{"compound": "antifluorite Mg2Sn", "space_group": "Fm-3m", "system": "(110) surface, 11.9 Å film", "method": "GGA-PBEsol", "mean nearest-neighbour distance [Å]": 2.885, "slab thickness between the outermost nuclei [Å]": 9.887, "minimum distance between any two atoms [Å]": 2.852}
{"compound": "CsRbPdBr5Cl", "space_group": "Imm2, #44", "method": "r²SCAN", "volumetric mass density [g/cm^3]": 4.294, "mean nearest-neighbour distance [Å]": 2.732, "lattice parameter along the a axis [Å]": 7.409, "b-axis length [Å]": 7.461, "length of lattice vector c [Å]": 10.63, "mean nearest-neighbor distance d_NN(Cl) [Å]": 2.355}
{"compound": "Sr3P4", "space_group": "Fdd2, #43", "measured": "volume = 25.90 Å³/atom (diffraction)", "method": "GGA-PBEsol", "volume per atom [A^3/atom]": 25}
{"compound": "germanium(II) telluride (GeTe)", "system": "(11-20) surface slab, t ≈ 8 Å, outermost Ge atoms replaced with Sn", "method": "r2SCAN+rVV10", "calculated VBM–CBM gap [eV]": 0.3}
{"compound": "SiC", "space_group": "Cmc21", "system": "P substituting for C (site 1 of 2), under +2% of biaxial strain in the (11-20) plane, 1 in 16", "method": "GGA-PBEsol", "lattice parameter along the a axis [Å]": 3.106, "b-axis length [Å]": 5.441, "length of lattice vector c [Å]": 10.28, "avg. dopant–NN distance (4 neighbors) [Å]": 2.178, "change in average atomic volume [%]": 1.461}
{"compound": "Sb2As2Se3Te3", "space_group": "Cm, #8", "system": "neutral V_Te defect (site 1 of 3), periodic cell with 30 atoms", "method": "PBE+D3(BJ)", "mean radial shift ⟨Δr⟩ of the defect's first neighbours (negative if inward) [Å]": -0.048, "maximum atomic displacement in the host lattice [Å]": 0.212}
{"compound": "2H-VS2", "space_group": "P63/mmc", "system": "sheet, 4 layers", "method": "r²SCAN", "magnetic moment per atom [μ_B/atom]": 0.3}
{"compound": "Li9Bi2Sb", "space_group": "Immm, #71", "system": "(0 0 1) slab, 21.0 Å thick film", "method": "GGA-PBEsol", "surface formation energy [J m⁻²]": 0.6}